DFT (r2SCAN) gives C15 TaV$_2$ (-1% uniaxial deformation along [001]) (remark: without LO-TO splitting) a highest phonon wavenumber at q = 0 (without LO–TO splitting) of 359 cm⁻¹. GFN1-xTB (tight binding) gives tungsten(VI) sulfide (Pm$\bar{3}$m) ((001) plane strained biaxially by +4.5%, remaining dimensions unchanged) (remark: without LO-TO splitting) a highest phonon wavenumber at q = 0 (without LO–TO splitting) of 395 cm⁻¹. In the lab, LiBr (Fm-3m) shows a highest zone-centre phonon of 171 cm⁻¹ (film, 295 K, far-infrared transmission minimum). DFT (LDA) gives LiBr (I4/mmm) (remark: without LO-TO splitting) a highest phonon wavenumber at q = 0 (without LO–TO splitting) of 288 cm⁻¹. PET-OMat-S (machine-learned potential) predicts that Sr2LaIn (Fm-3m) (remark: without LO-TO splitting) has a highest phonon wavenumber at q = 0 (without LO–TO splitting) of 95 cm⁻¹. PET-OMat-S (machine-learned potential) gives Ag$_2$NiGeTe$_4$ (I$\bar{4}$2m) (remark: without LO-TO splitting) a highest phonon wavenumber at q = 0 (without LO–TO splitting) of 226 cm⁻¹. optB88-vdW gives SnSi$_3$ (P2$_1$/m) (remark: without LO-TO splitting) a highest phonon wavenumber at q = 0 (without LO–TO splitting) of 461 cm⁻¹. DFT (r2SCAN) predicts that In3Ga (Cmmm) (remark: without LO-TO splitting) has a highest phonon wavenumber at q = 0 (without LO–TO splitting) of 123 cm⁻¹. GFN1-xTB (tight binding) gives InAl$_5$P$_6$ (Pmm2) (remark: without LO-TO splitting) a highest phonon wavenumber at q = 0 (without LO–TO splitting) of 400 cm⁻¹.